## Be2SrP2 [No. 164]
HSE results
calculated smallest direct gap: 1.796 eV

## CrMgCa2O6 [No. 87]
GGA-PBEsol results
lowest optical phonon at the zone centre (negative if imaginary): -83.95 cm⁻¹

## W2V3Nb [No. 156]
r²SCAN results
density of states within about 0.4 eV of the Fermi level: 1.115 states/eV per atom
highest zone-centre vibration of the computed cell: 287.4 cm⁻¹
energy of mixing from V2W and Nb2W in the P-3m1 structure: 33.55 meV/atom

## dititanium carbide [No. 63]
DFT-LDA results
density of states within about 0.2 eV of the Fermi level: 0.513 states/eV per atom

## potassium bifluoride [No. 166]
GGA-PBEsol results
volume: 17.0 Å³/atom
measured: KHF2 (I4/mcm): volume = 13.68 Å³/atom (diffraction)

## AlScYN3 [No. 156], -0.8% uniaxial strain along [1-100]
GGA-PBEsol results
energy relative to the unstrained cell: 0.709 meV/atom
uniaxial stress, positive in tension: -2.402 GPa

## In2Ga2Se3Te [Cm], +2% biaxial strain in the (100) plane
HSE06+D3(BJ) results
remark: without LO-TO splitting
highest zone-center phonon frequency: 289 cm-1

## Ru3Ga [Fm-3m]
r²SCAN results
formation energy: 0.05 eV/atom

## BaMnNiAs2 [F222]
PBEsol+SOC results
density of states within about 0.4 eV of the Fermi level: 0.719 states/eV per atom
largest spin moment on one atom: 2.877 μB
largest orbital moment on one atom, in size: 0.018 μB

## InCsS2 [No. 140]
r²SCAN results
volume: 30.7 Å³/atom

## TaCa2NaO5 [No. 71]
HSE results
calculated band gap: 4.77 eV

## Al3CuAuNiZr3 [No. 174]
HSE results
remark: doubtful: it includes the strain energy of another functional's geometry
formation energy: -0.64 eV/atom